DFT results

GGA-PBEsol run on Nb2CrMn3Co6 [C2/m] finished: density = 8.577 g/cm³, mean distance to the nearest neighbour = 2.486 Å, lattice constant a = 8.228 Å, lattice constant b = 5.764 Å, lattice constant c = 6.480 Å, β of the conventional cell = 107.7 °
GGA-PBEsol run on Re3Ge [Pm-3n] finished: volume = 15 Å³ per atom
r²SCAN0 run on In3Ga2BP6 [P3m1], on the lattice of In3Ga2BAs6 finished: calculated band gap = 1.2 eV
OFR2 run on NbMoTe4 [Amm2] finished: density of states within about 0.2 eV of the Fermi level = 0.587 states/eV per atom
SevenNet-l3i5 (machine-learned potential) run on CsAlS2 [C2/c] finished: bulk modulus = 12 GPa
r²SCAN run on AuCuIn2Pb4 [P3m1] (remark: doubtful) finished: density of states within about 0.2 eV of the Fermi level = 0.396 states/eV per atom
r²SCAN run on Rb2N2F [C2/m], same cell size and shape as K2N2F finished: mean distance to the nearest neighbour = 2.074 Å, mean distance from the Rb site to its 8 nearest neighbours = 2.819 Å
MACE-MPA-0 (machine-learned potential) run on Sc2PdAuGa4 [Amm2] finished: energy of formation = -0.7 eV per atom
r²SCAN run on ScRh4In3 [Pmmm] finished: density of states within about 0.2 eV of the Fermi level = 0.280 states/eV per atom
r²SCAN run on Li2O [I41/amd] finished: volume = 9 Å³ per atom [observed: Li2O (Fm-3m): volume = 8.23 Å³/atom (diffraction)]
GGA-PBEsol run on CuAlF5 [Immm] finished: density of states within about 0.2 eV of the Fermi level = 0.255 states/eV per atom, spin polarisation near the Fermi level = -99.99 %, largest spin moment on one atom = 0.761 μB
PET-OMat-S (machine-learned potential) run on W5Mn3 [P4/mmm] finished: lowest optical phonon at the zone centre (negative if imaginary) = 58.33 cm⁻¹
r²SCAN+D3(BJ) run on Hf2Sn3Se10 [C2/m], -1.5% equibiaxial strain in (001) finished: volume = 26 Å³ per atom
SevenNet-0 (machine-learned potential) run on MoCo3 [Pmmn] finished: energy of formation = -0.1 eV per atom [observed: MoCo3 (P63/mmc): formation enthalpy = -21.2 kJ/mol (298 K, solid-electrolyte emf data)]
r²SCAN run on MgLa2FeS6 [R-3] finished: density of states within about 0.2 eV of the Fermi level = 0.228 states/eV per atom, spin polarisation near the Fermi level = 73.06 %, largest spin moment on one atom = 3.480 μB
HSE run on double perovskite Pb2FeMoO6 (remark: doubtful) finished: net moment = 0.4 μB per atom